DFT results

monoclinic NbO4Tl in P2/c, #13, (010) face; r2SCAN meta-GGA; electron affinity by the slab's functional 4.47 eV; ionisation energy by the slab's functional 7.09 eV
ZnTe containing 10^20.5 Cu atoms/cm³, grown at 1000 °C and anion richness 1 (0 = anion-poor, 1 = anion-rich); VASP (PBEsol with hybrid band edges); log10 of the holes per cm³ 19.81; log10 of the compensating charge per cm³ 19.63; log10 of the solubility per cm³ 20.00; supersaturation 0.113 eV
HP1-S2Si; DD-r2SCANH; excess of the least direct gap over the band gap by DD-r2SCANH 0.24 eV
clinobarylite (BaBe2O7Si2); r2SCAN meta-GGA; density 4.01 g/cm³; energy above competing phases -43 meV/atom; cohesive energy 6.40 eV/atom [lab value: BaBe2O7Si2 (barylite, Pna21): density 4.038 g/cm³ (calculated from X-ray cell)]
Ca6Cu16Al7 in Fm-3m; r2SCAN meta-GGA; density 5.09 g/cm³; cohesive energy 3.69 eV/atom; states at Fermi level 0.41 per eV per atom
orthorhombic O5PTa in Cmcm, #63; HSE06 hybrid DFT; computed band gap 4.6 eV
Zn2GaSe3I in P1; HSE06 hybrid DFT; computed band gap 2.5 eV
SiC with 3×10¹³ cm⁻³ N at +0.15% strain; VASP (PBEsol); binding energy 45.6 meV; freeze-out temperature 56.2 K
monoclinic O3PbSe in P21/m, #11; r2SCAN meta-GGA; volume 16 Å³ per atom [lab value: volume 15.93 Å³/atom (diffraction)]
TaC–HfO2–SiO2 heterostructure with 1.8 nm of HfO2, 0.5 nm of SiO2, an oxygen plane hosting 3 N and a contact plane hosting 4 Hf; our DFT code (LDA); threshold voltage -0.308 V; log10 of the gate leakage -0.260 A/cm²; effective work function 3.89 eV; work of separation 8.72 J/m²
−1% strained surface of NC–Si–NH–Si–CH3 dimers; GGA-PBE; strain and crowding energy 0.72 eV per dimer; ionisation energy 5.65 eV
orthorhombic As2K2Ni in Cmcm, #63; r2SCAN meta-GGA; density 3.61 g/cm³; energy above competing phases -26 meV/atom; cohesive energy 2.95 eV/atom
orthorhombic ClO3SeTm in Pnma, #62; r2SCAN meta-GGA; depth of the self-trapped hole's level 1.75 eV; hole self-trapping energy 0.67 eV
TaOI2 in C2/m, (100) surface; r2SCAN+rVV10; surface energy 0.1 J/m²
Zn-doped (10^17.98 cm⁻³) InAs alloyed with 47% GaAs and grown at 720 °C with an anion share of 0.58; VASP (PBEsol with hybrid band edges); log10 of the holes per cm³ 17.92; acceptor level 0.0190 eV; log10 of the compensating charge per cm³ 14.98; log10 of the solubility per cm³ 20.16; supersaturation -0.722 eV
spinel CdGa2O4 in Fd-3m; HSE06 hybrid DFT; computed band gap 3.4 eV [lab value: band gap 3.5 eV (powder, diffuse reflectance)]
cubic Ga4Mn in Im-3m, #229; r2SCAN meta-GGA; volume 17 Å³ per atom
rhombohedral BaHInSi in R-3m, #166; r2SCAN+rVV10; net magnetic moment 0.0 μB per atom
hexagonal Cu3Mn2Si in P63/mmc, #194; r2SCAN meta-GGA; density 7.09 g/cm³; energy above competing phases -10 meV/atom; cohesive energy 3.99 eV/atom; states at Fermi level 0.36 per eV per atom
primitive tetragonal B4Rh4Y, (001) face; r2SCAN meta-GGA; surface energy 1.8 J/m²
YAgSn2 in P4/mmm, (111) surface; r2SCAN meta-GGA; surface energy 0.7 J/m²
Heusler CuRh2Sn in Fm-3m, #225, (110) face; r2SCAN meta-GGA; adsorption energy of whole CH4 in r2SCAN -0.12 eV
orthorhombic BiCl3 in Pnma, #62; r2SCAN+rVV10; volume 26 Å³ per atom [lab value: BiCl3 (Pna21): volume 27.58 Å³/atom (diffraction)]
ZnO, doped with 10^20 cm⁻³ Li, grown at 1300 °C with anion share 1 and 10^−0.3 bar of hydrogen, annealed at 430 °C; HSE (33% exact exchange) defect energies in mass-action equations (remark: hydrogen from H2 or its compound with the anion, whichever gives it the lower chemical potential); Fermi level at 300 K 0.538 eV; log10 of the solubility per cm³ 20.74; supersaturation -0.139 eV